Compound  Symmetry  System  measured  Theory  Average volume per atom [A^3/atom]
Ar  Pm-3n, #223  at p = 3 GPa  -  rVV10  27.6
sphalerite ZnSe  -  -  volume 22.76 Å³/atom (diffraction)  SOGGA  22.2
Ga1 In1 Na2 S4  I-4, #82  -  -  r2SCAN meta-GGA  24.6
Ag1 Cl6 Na1 Sn2  R3, #146  -  -  N12-SX  30.6
ordered Si0.25Ge0.75  R3m, #160  -  -  DFT-LDA  21.8
Ti2InN MAX phase  -  -  -  rev-vdW-DF2  14.3
Ca2 Ga1 Sr1  P4/mmm, #123  -  -  HSE12s  37.2
Ag1 As1 Pt1  F-43m, #216  -  -  N12  18.8
F1 S2 Ta1  Imma, #74  -  -  r2SCAN meta-GGA  23.1
Au  Cmcm, #63  -  Au (Fm-3m): volume 16.96 Å³/atom (diffraction)  r2SCAN meta-GGA  17.6
Se2 Ta1 Te2 W1  P3m1, #156  -  -  rVV10  24.8
Mo3WO6  R3  -  -  DFT (PBEsol)  10.3
Ti5 W1  P-1, #2  -  -  DFT (PBEsol)  16.3
ordered Sn0.5Ge0.5S  Pm, #6  -  -  r²SCAN+rVV10  23.3
Pd2 Pt1 Sc1  P4/mmm, #123  at p = 5 GPa  -  mBEEF  15.1
GdIr2Ga2  I4/mmm  +1% uniaxial strain along [001]  -  DFT (PBEsol)  17.6